First-principles data

| compound | case | experiment | functional | remark | highest zone-center phonon frequency [cm-1] |
|---|---|---|---|---|---|
| zincblende CdTe | ε_biax = +1% in the (110) plane | unstrained CdTe (F-43m): highest zone-centre phonon = 141 cm⁻¹ (Raman scattering) | DFT (PBE) | without LO-TO splitting | 132 |